DFT-r2SCAN predicts that Zr4In2AlGa [Cmmm] (-2% biaxial strain in the (001) plane) has a cell parameter a of 6.047 Å, a cell length b of 8.432 Å, a lattice parameter c of 12.55 Å, a ρ of 7.176 g cm⁻³, a mean nearest-neighbour distance of 3.019 Å and a minimum first-shell distance around Zr of 3.011 Å. DFT-PBEsol predicts that B2 ZnCu ((111) plane strained biaxially by -1.5%) has a cell parameter a of 2.893 Å, a ρ of 8.843 g cm⁻³, a mean nearest-neighbour distance of 2.492 Å, a minimum first-shell distance around Cu of 2.492 Å, a largest Cu–ligand distance in the first coordination shell of 2.546 Å and a lattice strain perpendicular to the (111) planes of 0.921 %. As measured, unstrained ZnCu (CsCl type, Pm-3m) has a = 2.946 Å. As measured, unstrained ZnCu (zhanghengite, Pm-3m) has a density of 8.32 g/cm³ (calculated from X-ray cell). DFT-r2SCAN predicts that Al₂NbV₃N₂ [P3m1] ((112̄0) plane strained biaxially by -1.5%) has a cell parameter a of 2.861 Å, a lattice parameter c of 13.28 Å, a ρ of 5.708 g cm⁻³, a mean nearest-neighbour distance of 2.183 Å, a minimum first-shell distance around V of 1.978 Å and a largest V–ligand distance in the first coordination shell of 2.012 Å. DFT-HSE06 gives Bi₂ZnBa₂ [Ibam] (+2.4% uniaxial strain parallel to [010]) a cell parameter a of 7.315 Å, a cell length b of 14.80 Å, a lattice parameter c of 7.120 Å, a ρ of 6.531 g cm⁻³, a mean nearest-neighbour distance of 3.093 Å and a minimum first-shell distance around Ba of 3.425 Å. In experiments on Bi2ZnBa2 (Ibam), a = 7.28, b = 14.325, c = 7.089 Å (200 K, diffraction, on the paper's own axes). DFT-r2SCAN gives GaIn₄P₄Sb [Imm2] a cell parameter a of 4.193 Å, a cell length b of 4.195 Å, a lattice parameter c of 29.76 Å, a ρ of 4.914 g cm⁻³ and a mean nearest-neighbour distance of 2.543 Å. DFT-HSE06 gives Cs2YScSe4 [P-3m1] (+3.6% biaxial strain in the (11-20) plane) a cell parameter a of 4.239 Å, a lattice parameter c of 17.15 Å, a ρ of 4.582 g cm⁻³, a mean nearest-neighbour distance of 3.037 Å, a minimum first-shell distance around Sc of 2.783 Å and a largest Sc–ligand distance in the first coordination shell of 2.869 Å. DFT-r2SCAN gives Ti3GaN2 [P63/mmc] (at 2.5 GPa) a cell parameter a of 2.985 Å, a lattice parameter c of 18.05 Å, a ρ of 5.755 g cm⁻³, a mean nearest-neighbour distance of 2.185 Å, a minimum first-shell distance around Ga of 2.751 Å and a largest Ga–ligand distance in the first coordination shell of 2.985 Å. DFT-r2SCAN gives Sr₄Te₃ [R3̄m] (-1.6% uniaxial strain parallel to [11̄00]) a cell parameter a of 4.623 Å, a lattice parameter c of 46.21 Å, a ρ of 4.227 g cm⁻³, a mean nearest-neighbour distance of 3.318 Å, a minimum first-shell distance around Sr of 3.311 Å and a largest Sr–ligand distance in the first coordination shell of 3.344 Å.